{"compound": "Cu3Mg(OH)6Cl2", "space_group": "P-3m1", "method": "r²SCANh", "magnetic moment per atom [μB/atom]": 0.17}
{"compound": "CdI2-type manganous iodide", "method": "r²SCAN+rVV10", "remark": "in its own antiferromagnetic order", "magnetic moment per atom [μB/atom]": 0.00}
{"compound": "L10 titanium monoaluminide", "method": "BLYP", "magnetic moment per atom [μB/atom]": 0.00}
{"compound": "L21 InMnNi2", "experimental value": "saturation moment per atom 1.1 μB (powder, ground-state spontaneous magnetisation)", "method": "r²SCAN+D3", "magnetic moment per atom [μB/atom]": 1.20}
{"compound": "Sc5Sn3", "space_group": "P63/mcm", "method": "r²SCAN+D4", "magnetic moment per atom [μB/atom]": 0.00}
{"compound": "orthorhombic barium nickel tetrafluoride (BaNiF4)", "space_group": "Cmc21", "method": "HSEsol", "remark": "in its own antiferromagnetic order", "magnetic moment per atom [μB/atom]": 0.00}
{"compound": "orthorhombic Co2Sr2O5", "space_group": "Ima2", "method": "B3LYP", "remark": "in its own antiferromagnetic order", "magnetic moment per atom [μB/atom]": 0.00}
{"compound": "monoclinic perovskite bismuth manganese trioxide", "space_group": "C2/c", "experimental value": "saturation moment per atom 0.72 μB (monoclinic distorted perovskite, ceramic, 5 K, magnetometry)", "method": "LDA", "remark": "in its own antiferromagnetic order", "magnetic moment per atom [μB/atom]": 0.00}
{"compound": "rock-salt europous oxide", "experimental value": "saturation moment per atom 3.4 μB (rock-salt)", "method": "r²SCANh", "magnetic moment per atom [μB/atom]": 3.50}
{"compound": "monoclinic GdK3F6", "space_group": "P21/c", "method": "vdW-DF-cx", "magnetic moment per atom [μB/atom]": 0.70}
{"compound": "hexagonal elemental erbium (Er)", "space_group": "P63/mmc", "experimental value": "saturation moment per atom 9.1 μB (0 K)", "method": "GGA-PBEsol", "remark": "4f moments left out", "magnetic moment per atom [μB/atom]": 0.00}
{"compound": "orthorhombic RhCeAs", "space_group": "Pnma", "method": "vdW-DF2", "remark": "in its own antiferromagnetic order", "magnetic moment per atom [μB/atom]": 0.00}
{"compound": "cubic iron monoxide (FeO)", "space_group": "Fm-3m", "method": "r²SCAN+U", "remark": "in its own antiferromagnetic order", "magnetic moment per atom [μB/atom]": 0.00}
{"compound": "M-type hexaferrite PbFe12O19", "experimental value": "saturation moment per atom 0.613 μB (magnetoplumbite, low temperature)", "method": "HSEsol", "magnetic moment per atom [μB/atom]": 0.62}
{"compound": "B2 ZrRu", "space_group": "Pm-3m", "method": "AM05", "magnetic moment per atom [μB/atom]": 0.00}
{"compound": "cubic IrHo", "space_group": "Pm-3m", "method": "BLYP", "remark": "4f moments left out", "magnetic moment per atom [μB/atom]": 0.00}
{"compound": "chromite (FeCr2O4)", "experimental value": "saturation moment per atom 0.12 μB (spinel, 4.2 K, at 10 kOe)", "method": "GGA-PBEsol", "magnetic moment per atom [μB/atom]": 0.14}
{"compound": "C15 Fe2Y", "space_group": "Fd-3m", "experimental value": "saturation moment per atom 0.9333 μB", "method": "B3LYP", "magnetic moment per atom [μB/atom]": 0.05}
{"compound": "tetragonal IrEuGe3", "space_group": "I4mm", "experimental value": "saturation moment per atom 1.4 μB (single crystal, in a saturating field, high-field magnetization)", "method": "rev-vdW-DF2", "remark": "in its own antiferromagnetic order", "magnetic moment per atom [μB/atom]": 0.00}
{"compound": "cubic SnIrMn", "space_group": "F-43m", "method": "BLYP", "remark": "in its own antiferromagnetic order", "magnetic moment per atom [μB/atom]": 0.00}
{"compound": "Mn2O3", "space_group": "Pbca", "method": "GGA-PBE", "remark": "in its own antiferromagnetic order", "magnetic moment per atom [μB/atom]": 0.00}
{"compound": "α-MnS", "space_group": "Fm-3m", "method": "SCAN", "remark": "in its own antiferromagnetic order", "magnetic moment per atom [μB/atom]": 0.00}
{"compound": "cubic VRu2Ge", "space_group": "Fm-3m", "method": "vdW-DF-cx", "remark": "in its own antiferromagnetic order", "magnetic moment per atom [μB/atom]": 0.00}
{"compound": "L10 RhTi", "method": "optB86b-vdW", "magnetic moment per atom [μB/atom]": 0.00}
{"compound": "cubic perovskite potassium trifluoromanganate", "method": "r²SCANh", "remark": "in its own antiferromagnetic order", "magnetic moment per atom [μB/atom]": 0.00}
{"compound": "C14 Fe2Sc", "experimental value": "net moment 0.773 μB/atom (at 4 K, from magnetisation isotherms, on a powder)", "method": "rev-vdW-DF2", "magnetic moment per atom [μB/atom]": 0.83}
{"compound": "α-dicobalt silicide", "method": "rVV10", "magnetic moment per atom [μB/atom]": 0.20}
{"compound": "C40 NbSi2", "space_group": "P6222", "method": "GGA-PBE", "magnetic moment per atom [μB/atom]": 0.00}
{"compound": "cubic Rh3Hf", "space_group": "Pm-3m", "method": "r²SCAN+rVV10", "magnetic moment per atom [μB/atom]": 0.00}
{"compound": "AlB2-type MnB2", "space_group": "P6/mmm", "experimental value": "saturation moment per atom 0.0633 μB (AlB2 type)", "method": "rVV10", "remark": "in its own antiferromagnetic order", "magnetic moment per atom [μB/atom]": 0.00}
{"compound": "AuCu3-type uranium trialuminide", "method": "r²SCAN+D4", "remark": "in its own antiferromagnetic order", "magnetic moment per atom [μB/atom]": 0.00}
{"compound": "cubic NiTiSb", "space_group": "F-43m", "method": "LDA", "magnetic moment per atom [μB/atom]": 0.00}